DFT results

Calculations on aluminum nitride (AlN) (ε_biax = -1% in the (0001) plane) with PET-OMAD-S (machine-learned potential) yield a volume of 10.3 Å^3/atom. Measurements on unstrained AlN (P63mc) find a volume of 10.43 Å³/atom (diffraction).
Calculations on W2CoB2 (Immm) with GGA-PBEsol yield an electronic DOS in a window of about ±0.2 eV centered on the Fermi energy of 0.472 states/eV per atom, a direction-averaged ω_p of 4.369 eV and an orientation-averaged ρλ product of 10.56 10⁻¹⁶ Ω m².
With SCAN, we obtain for dolomite CaMgC2O6 (R-3) an electron effective mass m* of 1.65 m_e.
With r2SCAN meta-GGA, we obtain for RuW2MoC4 (#25) a lowest Γ-point phonon frequency excluding acoustic modes (imaginary reported as negative) of 161.8 cm-1.
Calculations on rock-salt barium telluride (#225) with B3PW91 yield a computed VBM–CBM gap of 2.40 eV.
With GGA-PBEsol, we obtain for AlB2-type vanadium diboride a bulk modulus B of 300 GPa. As measured, it has a bulk modulus of 262 GPa (high-pressure X-ray diffraction).
Calculations on aluminum (Al) (uniaxially strained by -1% along [001]) with MEAM (force field) yield an E_strain of 0.372 meV per atom and a uniaxial stress (tension positive) of -0.724 GPa.
With PET-OMat-S (machine-learned potential), we obtain for ordered InP0.5As0.5 (#166) a VRH shear modulus G of 27.82 GPa, a Young's modulus (Voigt–Reuss–Hill average) of 72.23 GPa, a C11 of 96.59 GPa, a C12 of 37.56 GPa, a C13 of 45.18 GPa and a C33 of 87.62 GPa.
Calculations on hcp magnesium (under 2 GPa pressure) with DFT-LDA yield a volume of 20.6 Å^3/atom. As measured, Mg (P63/mmc) at ambient pressure has a volume of 23.79 Å³/atom (diffraction).
Calculations on Ti2CGe MAX phase (uniaxially strained by +0.75% along [0001]) with GGA-PBEsol yield an E_strain of 0.537 meV per atom and a uniaxial stress (tension positive) of 1.876 GPa.
With PBE+SOC, we obtain for beta-tin (#141) an electronic DOS in a window of about ±0.2 eV centered on the Fermi energy of 0.461 states/eV per atom and an average v_F of 12.66 10⁵ m/s.
With HSE06 hybrid DFT, we obtain for ordered Sn0.25Si0.75 (#156) a computed VBM–CBM gap of 0.68 eV.
With GGA-PBEsol, we obtain for GaIn3N4 (R-3m) (remark: without LO-TO splitting) a highest Γ-point phonon frequency of 561 cm-1.
With PBE+rVV10L, we obtain for CaF2-type cobalt disilicide (uniaxial [001] strain of +1.5%, laterally clamped) a computed VBM–CBM gap of 0.00 eV.
With rev-vdW-DF2, we obtain for rhombohedral tungsten disulfide a bulk modulus B of 59 GPa. In experiments on WS2 (P63/mmc), the bulk modulus is 61 GPa.
With PET-OMAD-S (machine-learned potential), we obtain for CdMgTe2 (R3m) a VRH shear modulus G of 10.93 GPa, a Young's modulus (Voigt–Reuss–Hill average) of 29.94 GPa, a C11 of 57.01 GPa, a C12 of 30.99 GPa, a C13 of 27.33 GPa and a C33 of 58.14 GPa.